DFT results

1. CNbSV in R3m, #160: DFT-r2SCAN bulk modulus B 168 GPa
2. omega-Zr in P6/mmm: DFT-PBEsol bulk modulus B 102 GPa; vs lab value: bulk modulus = 90 GPa (synchrotron X-ray diffraction)
3. rocksalt HLi: DFT-PBEsol unit-cell edge length a 3.973 Å, D_calc 0.842 g cm⁻³, mean nearest-neighbour (NN) spacing 1.986 Å; vs lab value: a = 4.08 Å (NaCl type, 298 K), density = 0.78 g/cm³ (cubic, 298 K)
4. OZn in F-43m, #216, P = 1.5 GPa: PBE0@PBE calculated bandgap 3.20 eV; vs lab value: OZn (zinc blende, F-43m) at ambient pressure: band gap = 3.27 eV